Simulation summary

DFT-r2SCAN gives La2CF (P-3m1) a ρph(300 K) along the best-conducting direction (r2SCAN) of 126.99 micro-ohm cm, a r2SCAN electrical resistivity anisotropy ratio (max/min) of 4.22, a Ziman resistivity ρe-ph at T = 77 K (r²SCAN) of 24.20 micro-ohm cm, a r2SCAN phonon-limited TCR at room temperature of 0.38 % per K, a Drude momentum relaxation time at room temperature calculated with r²SCAN of 8.2 fs and a plasma energy ħω_p (r2SCAN) of 1.87 eV. DFT-r2SCAN gives La3SnN (Pm-3m, cubic) a ρph(300 K) along the best-conducting direction (r2SCAN) of 44.21 micro-ohm cm, a r2SCAN electrical resistivity anisotropy ratio (max/min) of 1, a Ziman resistivity ρe-ph at T = 77 K (r²SCAN) of 8.49 micro-ohm cm, a r2SCAN phonon-limited TCR at room temperature of 0.36 % per K, a Drude momentum relaxation time at room temperature calculated with r²SCAN of 6.5 fs and a plasma energy ħω_p (r2SCAN) of 4.13 eV. DFT-r2SCAN gives SrPtAl4Si2 (P4/mmm, tetragonal) a ρph(300 K) along the best-conducting direction (r2SCAN) of 25.37 micro-ohm cm, a r2SCAN electrical resistivity anisotropy ratio (max/min) of 1.69, a Ziman resistivity ρe-ph at T = 77 K (r²SCAN) of 3.56 micro-ohm cm, a r2SCAN phonon-limited TCR at room temperature of 0.391 % per K, a Drude momentum relaxation time at room temperature calculated with r²SCAN of 15.3 fs and a plasma energy ħω_p (r2SCAN) of 3.29 eV. DFT-r2SCAN gives cubic Laves phase LaAl2 a ρph(300 K) along the best-conducting direction (r2SCAN) of 49.84 micro-ohm cm, a r2SCAN electrical resistivity anisotropy ratio (max/min) of 1, a resistivity due to phonon scattering at 77 K, calculated with Ziman's formula of 7.98 micro-ohm cm, a r2SCAN phonon-limited TCR at room temperature of 0.36 % per K, a Drude momentum relaxation time at room temperature calculated with r²SCAN of 6.9 fs and a plasma energy ħω_p (r2SCAN) of 3.77 eV. DFT-r2SCAN predicts that CrB-type SrGe (Cmcm, orthorhombic) has a ρph(300 K) along the best-conducting direction (r2SCAN) of 22.10 micro-ohm cm, a r2SCAN electrical resistivity anisotropy ratio (max/min) of 4.7, a Ziman resistivity ρe-ph at T = 77 K (r²SCAN) of 6.45 micro-ohm cm, a r2SCAN phonon-limited TCR at room temperature of 0.353 % per K, a Drude momentum relaxation time at room temperature calculated with r²SCAN of 19.7 fs and a plasma energy ħω_p (r2SCAN) of 2.61 eV. DFT-r2SCAN predicts that BaIrAs (P213, cubic) has a ρph(300 K) along the best-conducting direction (r2SCAN) of 53.36 micro-ohm cm, a r2SCAN electrical resistivity anisotropy ratio (max/min) of 1, a Ziman resistivity ρe-ph at T = 77 K (r²SCAN) of 9.59 micro-ohm cm, a r2SCAN phonon-limited TCR at room temperature of 0.355 % per K, a Drude momentum relaxation time at room temperature calculated with r²SCAN of 16.3 fs and a plasma energy ħω_p (r2SCAN) of 2.37 eV. DFT-r2SCAN gives ScRh3 (Pm-3m, cubic) a ρph(300 K) along the best-conducting direction (r2SCAN) of 14.18 micro-ohm cm, a r2SCAN electrical resistivity anisotropy ratio (max/min) of 1, a Ziman resistivity ρe-ph at T = 77 K (r²SCAN) of 2.14 micro-ohm cm, a r2SCAN phonon-limited TCR at room temperature of 0.36 % per K, a τ_Drude(300 K) of 9.6 fs and a plasma energy ħω_p (r2SCAN) of 5.99 eV. DFT-r2SCAN gives Sc2RhIr (Fm-3m, cubic) a ρph(300 K) along the best-conducting direction (r2SCAN) of 4.48 micro-ohm cm, a r2SCAN electrical resistivity anisotropy ratio (max/min) of 1, a Ziman resistivity ρe-ph at T = 77 K (r²SCAN) of 0.62 micro-ohm cm, a r2SCAN phonon-limited TCR at room temperature of 0.38 % per K, a Drude momentum relaxation time at room temperature calculated with r²SCAN of 76.5 fs and a plasma energy ħω_p (r2SCAN) of 3.78 eV. DFT-r2SCAN gives MgZnSn (F-43m, cubic) a ρph(300 K) along the best-conducting direction (r2SCAN) of 14.80 micro-ohm cm, a r2SCAN electrical resistivity anisotropy ratio (max/min) of 1, a Ziman resistivity ρe-ph at T = 77 K (r²SCAN) of 2.69 micro-ohm cm, a r2SCAN phonon-limited TCR at room temperature of 0.35 % per K, a Drude momentum relaxation time at room temperature calculated with r²SCAN of 17.0 fs and a plasma energy ħω_p (r2SCAN) of 4.41 eV. DFT-r2SCAN predicts that ThNi2H2 (P6/mmm, hexagonal) has a ρph(300 K) along the best-conducting direction (r2SCAN) of 12.54 micro-ohm cm. DFT-r2SCAN gives Li2PdAg2 (R-3m) a ρph(300 K) along the best-conducting direction (r2SCAN) of 2.60 micro-ohm cm, a r2SCAN electrical resistivity anisotropy ratio (max/min) of 6.17, a Ziman resistivity ρe-ph at T = 77 K (r²SCAN) of 0.62 micro-ohm cm, a r2SCAN phonon-limited TCR at room temperature of 0.367 % per K, a Drude momentum relaxation time at room temperature calculated with r²SCAN of 27.3 fs and a plasma energy ħω_p (r2SCAN) of 7.04 eV. DFT-r2SCAN gives Zr2CuSb3 (P-4m2, tetragonal) a ρph(300 K) along the best-conducting direction (r2SCAN) of 29.75 micro-ohm cm, a r2SCAN electrical resistivity anisotropy ratio (max/min) of 5.02, a Ziman resistivity ρe-ph at T = 77 K (r²SCAN) of 7.32 micro-ohm cm, a r2SCAN phonon-limited TCR at room temperature of 0.353 % per K, a Drude momentum relaxation time at room temperature calculated with r²SCAN of 9.5 fs and a plasma energy ħω_p (r2SCAN) of 3.56 eV. DFT-r2SCAN predicts that SrRhSi (P4/nmm, tetragonal) has a ρph(300 K) along the best-conducting direction (r2SCAN) of 16.57 micro-ohm cm, a r2SCAN electrical resistivity anisotropy ratio (max/min) of 1.36, a Ziman resistivity ρe-ph at T = 77 K (r²SCAN) of 3.12 micro-ohm cm, a r2SCAN phonon-limited TCR at room temperature of 0.37 % per K, a Drude momentum relaxation time at room temperature calculated with r²SCAN of 20.1 fs and a plasma energy ħω_p (r2SCAN) of 3.48 eV. DFT-r2SCAN gives RbPd2Sb2 (C2/m, monoclinic) a ρph(300 K) along the best-conducting direction (r2SCAN) of 33.97 micro-ohm cm, a r2SCAN electrical resistivity anisotropy ratio (max/min) of 19.14, a Ziman resistivity ρe-ph at T = 77 K (r²SCAN) of 11.46 micro-ohm cm, a r2SCAN phonon-limited TCR at room temperature of 0.342 % per K, a Drude momentum relaxation time at room temperature calculated with r²SCAN of 9.3 fs and a plasma energy ħω_p (r2SCAN) of 3.17 eV. DFT-r2SCAN predicts that Nb3Sb (Pm-3n) has a ρph(300 K) along the best-conducting direction (r2SCAN) of 75.21 micro-ohm cm. DFT-r2SCAN gives YTiSi3 (P63/mmc) a ρph(300 K) along the best-conducting direction (r2SCAN) of 23.98 micro-ohm cm, a r2SCAN electrical resistivity anisotropy ratio (max/min) of 1.03, a Ziman resistivity ρe-ph at T = 77 K (r²SCAN) of 2.61 micro-ohm cm, a r2SCAN phonon-limited TCR at room temperature of 0.40 % per K, a Drude momentum relaxation time at room temperature calculated with r²SCAN of 19.4 fs and a plasma energy ħω_p (r2SCAN) of 3.21 eV. DFT-r2SCAN gives ScHfP2 (R-3m, rhombohedral) a ρph(300 K) along the best-conducting direction (r2SCAN) of 16.73 micro-ohm cm, a r2SCAN electrical resistivity anisotropy ratio (max/min) of 1.07, a Ziman resistivity ρe-ph at T = 77 K (r²SCAN) of 2.30 micro-ohm cm, a r2SCAN phonon-limited TCR at room temperature of 0.382 % per K, a Drude momentum relaxation time at room temperature calculated with r²SCAN of 9.3 fs and a plasma energy ħω_p (r2SCAN) of 5.56 eV. DFT-r2SCAN predicts that LiPdAl2 (Fm-3m, cubic) has a ρph(300 K) along the best-conducting direction (r2SCAN) of 5.79 micro-ohm cm, a r2SCAN electrical resistivity anisotropy ratio (max/min) of 1, a Ziman resistivity ρe-ph at T = 77 K (r²SCAN) of 0.69 micro-ohm cm, a phonon-limited temperature coefficient of resistivity α (300 K) of 0.394 % per K, a Drude momentum relaxation time at room temperature calculated with r²SCAN of 16.0 fs and a plasma energy ħω_p (r2SCAN) of 7.27 eV. DFT-r2SCAN gives BaRhIrP2 (I-4m2, tetragonal) a ρph(300 K) along the best-conducting direction (r2SCAN) of 32.30 micro-ohm cm, a r2SCAN electrical resistivity anisotropy ratio (max/min) of 1.27, a Ziman resistivity ρe-ph at T = 77 K (r²SCAN) of 5.30 micro-ohm cm, a r2SCAN phonon-limited TCR at room temperature of 0.37 % per K, a Drude momentum relaxation time at room temperature calculated with r²SCAN of 7.8 fs and a plasma energy ħω_p (r2SCAN) of 4.25 eV. DFT-r2SCAN predicts that Cs2Au (I4/mmm, tetragonal) has a ρph(300 K) along the best-conducting direction (r2SCAN) of 36.12 micro-ohm cm, a r2SCAN electrical resistivity anisotropy ratio (max/min) of 2.12, a Ziman resistivity ρe-ph at T = 77 K (r²SCAN) of 10.91 micro-ohm cm, a r2SCAN phonon-limited TCR at room temperature of 0.335 % per K, a Drude momentum relaxation time at room temperature calculated with r²SCAN of 25.3 fs and a plasma energy ħω_p (r2SCAN) of 2.10 eV. DFT-r2SCAN gives Y2RuIn (P4/mmm) a ρph(300 K) along the best-conducting direction (r2SCAN) of 12.82 micro-ohm cm. DFT-r2SCAN gives Zr2CN (P4/mmm, tetragonal) a ρph(300 K) along the best-conducting direction (r2SCAN) of 12.82 micro-ohm cm, a r2SCAN electrical resistivity anisotropy ratio (max/min) of 1.19, a Ziman resistivity ρe-ph at T = 77 K (r²SCAN) of 1.02 micro-ohm cm, a r2SCAN phonon-limited TCR at room temperature of 0.47 % per K, a Drude momentum relaxation time at room temperature calculated with r²SCAN of 8.9 fs and a plasma energy ħω_p (r2SCAN) of 6.18 eV. DFT-r2SCAN gives D022 TaGa3 a ρph(300 K) along the best-conducting direction (r2SCAN) of 24.89 micro-ohm cm, a r2SCAN electrical resistivity anisotropy ratio (max/min) of 1.16, a Ziman resistivity ρe-ph at T = 77 K (r²SCAN) of 4.12 micro-ohm cm, a r2SCAN phonon-limited TCR at room temperature of 0.36 % per K, a τ_Drude(300 K) of 30.7 fs and a plasma energy ħω_p (r2SCAN) of 2.47 eV. DFT-r2SCAN gives Y2PPo (R-3m, rhombohedral) a ρph(300 K) along the best-conducting direction (r2SCAN) of 25.06 micro-ohm cm. DFT-r2SCAN predicts that SrPtSb (P-6m2, hexagonal) has a ρph(300 K) along the best-conducting direction (r2SCAN) of 18.69 micro-ohm cm. DFT-r2SCAN gives CaYSe2 (P4/mmm, tetragonal) a ρph(300 K) along the best-conducting direction (r2SCAN) of 20.46 micro-ohm cm, a r2SCAN electrical resistivity anisotropy ratio (max/min) of 1.37, a Ziman resistivity ρe-ph at T = 77 K (r²SCAN) of 4.62 micro-ohm cm, a r2SCAN phonon-limited TCR at room temperature of 0.35 % per K, a Drude momentum relaxation time at room temperature calculated with r²SCAN of 9.0 fs and a plasma energy ħω_p (r2SCAN) of 4.66 eV. DFT-r2SCAN gives BaAg2SnGe (I4mm, tetragonal) a ρph(300 K) along the best-conducting direction (r2SCAN) of 11.82 micro-ohm cm, a r2SCAN electrical resistivity anisotropy ratio (max/min) of 1.87, a Ziman resistivity ρe-ph at T = 77 K (r²SCAN) of 3.54 micro-ohm cm, a r2SCAN phonon-limited TCR at room temperature of 0.345 % per K, a Drude momentum relaxation time at room temperature calculated with r²SCAN of 10.8 fs and a plasma energy ħω_p (r2SCAN) of 5.14 eV. DFT-r2SCAN predicts that AlB2-type TiB2 (P6/mmm, hexagonal) has a ρph(300 K) along the best-conducting direction (r2SCAN) of 6.21 micro-ohm cm, a r2SCAN electrical resistivity anisotropy ratio (max/min) of 1.28, a Ziman resistivity ρe-ph at T = 77 K (r²SCAN) of 0.18 micro-ohm cm, a phonon-limited temperature coefficient of resistivity α (300 K) of 0.551 % per K, a Drude momentum relaxation time at room temperature calculated with r²SCAN of 51.6 fs and a plasma energy ħω_p (r2SCAN) of 3.76 eV. DFT-r2SCAN predicts that Ta2AuC (P63/mmc, hexagonal) has a ρph(300 K) along the best-conducting direction (r2SCAN) of 18.73 micro-ohm cm. DFT-r2SCAN predicts that Ir3Be2Si (P-3m1, trigonal) has a ρph(300 K) along the best-conducting direction (r2SCAN) of 2.33 micro-ohm cm, a r2SCAN electrical resistivity anisotropy ratio (max/min) of 1.17, a Ziman resistivity ρe-ph at T = 77 K (r²SCAN) of 0.30 micro-ohm cm, a r2SCAN phonon-limited TCR at room temperature of 0.415 % per K, a Drude momentum relaxation time at room temperature calculated with r²SCAN of 41.8 fs and a plasma energy ħω_p (r2SCAN) of 6.91 eV. DFT-r2SCAN predicts that trigonal IrTe2 has a ρph(300 K) along the best-conducting direction (r2SCAN) of 37.63 micro-ohm cm, a r2SCAN electrical resistivity anisotropy ratio (max/min) of 2.08, a Ziman resistivity ρe-ph at T = 77 K (r²SCAN) of 9.22 micro-ohm cm, a r2SCAN phonon-limited TCR at room temperature of 0.346 % per K, a Drude momentum relaxation time at room temperature calculated with r²SCAN of 4.8 fs and a plasma energy ħω_p (r2SCAN) of 4.76 eV. In experiments on IrTe2 (P-3m1), the plasma energy is 4.84 eV (single crystal, in the basal plane, 300 K, reflectance). DFT-r2SCAN gives perovskite CaNiH3 a ρph(300 K) along the best-conducting direction (r2SCAN) of 2.64 micro-ohm cm.